In experiments on MnTe (P63/mmc), the ordered moment is 4.35 μB (single crystal, for Mn, single-crystal neutron diffraction at 90 K). In experiments on MnTe (hexagonal, P63/mmc), the longitudinal speed of sound is 3.42 km/s (82 K, in 40 kOe magnetic field) and the transverse speed of sound is 1.83 km/s (81 K, in 40 kOe magnetic field).
Q: What does LDA give for cubic manganese telluride MnTe in Fm-3m (remark: not the ground state)?
A: The elastic constant C12 is 15.95 GPa, the elastic constant C44 is 27.11 GPa, the largest spin moment on one atom is 4.395 μB, the Poisson's ratio (Hill average) is 0.227, the longitudinal speed of sound in a polycrystal is 3.921 km/s and the transverse speed of sound in a polycrystal is 2.330 km/s.